Computed values

formula; symmetry; case; theory; calculated band gap E_g [eV]; measured
stannous sulfide; Cmc2_1, orthorhombic; -; TASK; 1.6; SnS (orthorhombic layered, Pnma): band gap 1.15 eV (80 K, optical absorption)
CaSnC4N4S4; C2, monoclinic; -; HSE; 3.6; -
Ga3Al3P4Bi2; Pmm2, orthorhombic; -; vdW-DF-C09; 0.2; -
NbCo3Al2; P4/mmm, tetragonal; at 20 GPa; GGA-PBEsol; 0.0; -
CaMgS2O8; R-3, rhombohedral; -; r2SCAN+D3(BJ); 6.9; -
Cu2GaBTe4; I-4, tetragonal; [100] axis strained uniaxially by +0.5%; B3PW91; 2.0; -
cubic Hf3N4; I-43d; +3% uniaxial strain along [110]; QSGW; 2.0; unstrained Hf3N4 (I-43d): band gap 1.8 eV (at an unstated temperature, by x-ray absorption and emission)
CsRbV2N4; F-43m, cubic; -; HSE; 1.3; -
NiCuN; P4/nmm, tetragonal; at 12 GPa; LAK; 0.0; -
Ca4Mg2BiAsSb2; Pm, monoclinic; -; GGA-PBEsol; 0.5; -
GaAlIn3BAs6; Cm, monoclinic; -; r2SCAN+D3(BJ); 0.3; -
SiSSe; Cmmm, orthorhombic; -; HSE06+D3(BJ); 3.1; -
Al7PAs5Sb; R3m; -; r2SCANh+SOC; 1.0; -
Ta4MoW; Cmmm; -; r²SCAN; 0.0; -
tantalum(III) nitride; I4_1md, tetragonal; -; HSEsol; 1.0; TaN (ε, hexagonal, P-62m): band gap 0 eV (a metal, no gap)
Mg4IrMn; I422, tetragonal; -; LDA+SOC; 0.0; -